The (100) face of Hf6ReZn5 in Cmmm, orthorhombic was studied in GGA-PBEsol, where its surface energy equals 2.06 J/m².
ScBe4C2N in R3m was studied in r²SCAN, where its K_0 equals 202 GPa.
Within r2SCAN+rVV10, CdSe2O5 in C2/c is found to have a shear modulus G of 18 GPa and an E of 48 GPa.
Within r2SCAN+rVV10, RbSb in P212121, orthorhombic is found to have a mean atomic volume of 41.9 Å³ per atom. In experiments on it, the volume is 42.17 Å³/atom (diffraction).